Within DFT-PBE, a (11-20)-oriented AlB2P2As surface [P3m1, #156] (3.5 Å thick film) is found to have a calculated minimum direct band gap of 1.553 eV. Within GLLB-SC, an ultrathin sheet of ordered GaSe0.5S0.5 [P3m1, #156] (3 ML) is found to have a calculated minimum direct band gap of 2.397 eV. Within r2SCAN+rVV10, a (110)-oriented lead(II) telluride surface [Fm-3m, #225] (13.5 Å thick film) is found to have a calculated minimum direct band gap of 1.087 eV. Experiment gives bulk PbTe (rocksalt, Fm-3m) a smallest direct gap of 0.32 eV (300 K). Within HSE06@PBE, α-magnesium dihydride is found to have a calculated minimum direct band gap of 5.742 eV. Within HSE06@PBE, the (11-20) facet of cadmium zinc telluride Cd2ZnTe3 [P3m1, #156] (6.9 Å thick film) is found to have a calculated minimum direct band gap of 2.208 eV. Within HSE06@PBE, the (11-20) surface of CsNaCl2 [R-3m] (11.1 Å film) is found to have a calculated minimum direct band gap of 5.417 eV. Within HSE06@PBE, a (001)-oriented ordered Hf0.5Zr0.5O2 surface [P2_1, #4] (10.4 Å thick film) is found to have a calculated minimum direct band gap of 4.519 eV. Within LDA+U, the (10-11) surface of TiO2 [P3121] (3.9 Å film) is found to have a calculated minimum direct band gap of 3.571 eV. In experiments on bulk TiO2 (anatase, I41/amd), the smallest direct gap is 3.98 eV (experiment quoted from earlier work). Within HSE06@PBE, a (100)-oriented ordered Al0.5Ga0.5As surface [P-4m2, #115] (10.2 Å thick film) is found to have a calculated minimum direct band gap of 1.953 eV. Within DFT-PBE, an ultrathin sheet of hexagonal gallium(II) telluride [P6_3/mmc, #194] (1L) is found to have a calculated minimum direct band gap of 2.040 eV. In experiments on GaTe (P63/mmc), the smallest direct gap is 1.45 eV (film, optical transmission). Within DFT (LDA), an ultrathin sheet of CuTe2Cl [P2_1/c, #14] (2 ML) is found to have a calculated minimum direct band gap of 0.709 eV. Within DFT-PBEsol, a (11-20)-oriented GaBSb2 surface [R3m, #160] (4.0 Å thick film) is found to have a calculated minimum direct band gap of 1.073 eV. An ultrathin sheet of BiSbTe2Se [R3m, #160] (1L) was studied in HSE06@PBE, where its calculated minimum direct band gap equals 1.385 eV. Within DFT-PBE, the (101) surface of defect stannite ZnIn2Se4 [I-42m] (5.2 Å film) is found to have a calculated minimum direct band gap of 1.642 eV. In the lab, ZnIn2Se4 (I-42m) shows a band gap of 1.82 eV (film, 293 K, optical absorption). The (100) surface of β-Ga2O3 [C2/m] (18.2 Å film) was studied in PW91, where its calculated minimum direct band gap equals 2.001 eV. When bulk Ga2O3 (β, C2/m) is measured, the smallest direct gap is 4.9 eV (ARPES). Within HSE06@PBE, a (11-20)-oriented ordered Cs0.5Rb0.5F surface [R-3m, #166] (4.2 Å thick film) is found to have a calculated minimum direct band gap of 6.317 eV.